| crystal | space group | case | theory | remark | result | expt. |
|---|---|---|---|---|---|---|
| SnSb₂Te₄ | R3̄m | sheet, 2-layer | vdW-DF2 | - | CBM depth below vacuum 4.43 eV | - |
| Si₂CGe | R3m | neutral silicon-on-carbon antisite defect, cell size N_atoms = 28 | PBEsol | - | near-Fermi-level density of states (DOS, window half-width ≈ 0.4 eV) 0.264 states/eV per atom | - |
| CoNiSi₄ | R3̄m | copper-for-nickel substitution, 1/4 substitution | LDA | doubtful: it includes the strain energy of another functional's geometry | substitution energy E_sub 1.96 eV | - |
| Ba2ZrTaO6 | Cmmm | K substituting for Ba, 1 in 6 | r2SCAN | - | near-Fermi-level density of states (DOS, window half-width ≈ 0.4 eV) 0.159 states/eV per atom | - |
| zirconium tribromide | P6₃/mcm | titanium-for-zirconium substitution, 1/6 substitution | LDA | doubtful: the average over energy may be far from the value at the Fermi level itself, and can even change the other way | near-Fermi-level density of states (DOS, window half-width ≈ 0.4 eV) 0.332 states/eV per atom; spin polarization near EF 26.84 % | - |
| nickel monoaluminide | R3̄m | (112̄0) facet, 5.5 Å slab | PBE | - | work function φ 4.29 eV | NiAl (CsCl structure (B2), Pm-3m): work function 4.81 eV ((110) face, photoemission low-energy cutoff) |
| magnesium phosphide | P3̄m1 | (112̄0) facet, 8.3 Å slab | PBEsol | - | CBM depth below vacuum 3.46 eV | - |
| Hf₃TiCN₃ | P4mm | (110) facet, 9.0 Å slab | PBE | - | average nearest-neighbor distance 2.144 Å; slab thickness d between the centres of the outermost atoms 6.977 Å; shortest interatomic distance d_min 1.997 Å | - |
| L12 Mg₃Sn | - | neutral magnesium-on-tin antisite defect, cell size N_atoms = 32 | LAK | doubtful | near-Fermi-level density of states (DOS, window half-width ≈ 0.4 eV) 0.403 states/eV per atom | - |
| B2NP | Cm | O substituting for N (site 1 of 3), 1 in 8 | MACE-MPA-0 (machine-learned potential) | - | substitution energy E_sub -2.34 eV | - |
| diiron silicide | P3̄m1 | (101̄0) facet, 6.8 Å slab | PBE | - | γ_surf 2.13 J/m² | - |
| CsCl-type LiAg | - | (110) facet, 8.9 Å slab | LDA | - | near-Fermi-level density of states (DOS, window half-width ≈ 0.2 eV) 0.314 states/eV per atom | - |
| TiVSi₂ | Cmmm | (010) facet, 4.2 Å slab | PBE | - | theoretical energy band gap 0.00 eV | - |
| anti-ThCr2Si2-type La₂BiO₂ | - | - | PBE | - | atomic volume 24.2 A^3/atom | - |
| copper cobalt sulfide | I4₁/amd | neutral vacant copper site, 28 atoms per supercell, pure elements as reference | PBE | - | formation enthalpy 1.29 eV | - |
| ZrTi₃Si₄ | Pm | silver-for-titanium substitution (site 2 of 3), 1/12 substitution | optB88-vdW | doubtful: it includes the strain energy of another functional's geometry | substitution energy E_sub 3.14 eV | - |
| NbSiC₂ | P3m1 | neutral vacant carbon site (site 4 of 6), cell size N_atoms = 48 | LDA | - | near-Fermi-level density of states (DOS, window half-width ≈ 0.4 eV) 0.354 states/eV per atom | - |
| hafnium silicon selenide | P4/nmm | (100) facet, 5.3 Å slab | r2SCAN | doubtful: it includes the strain energy of another functional's geometry | γ_surf 1.99 J/m² | - |
| zirconium dioxide | P4₂/nmc | yttrium-for-zirconium substitution, 1/8 substitution | PBEsol | - | substitution energy E_sub 2.20 eV | - |
| Ruddlesden-Popper barium orthoplumbate | I4/mmm | - | PBE | - | unit-cell parameter a 4.384 Å; cell parameter along the c axis 13.36 Å | a = 4.305, c = 13.273 Å (K2MgF4 type) |
| Al₃Co | - | (111) film, t ≈ 11 Å, outermost Al atoms replaced with Ag | LDA | - | near-Fermi-level density of states (DOS, window half-width ≈ 0.2 eV) 0.468 states/eV per atom | - |
| MgTaN₂ | P4/mmm | (110) facet, 10.9 Å slab | LDA | doubtful | work function φ 3.07 eV | - |
| PdNi | Pmmn | - | SevenNet-0 (machine-learned potential) | - | lowest q = 0 optical phonon frequency ν_opt (minus sign if imaginary) 90.90 cm^-1 | - |
| PdCoO₂ delafossite | - | - | PW91 | doubtful: it includes the strain energy of another functional's geometry | formation energy per atom -0.90 eV/atom | - |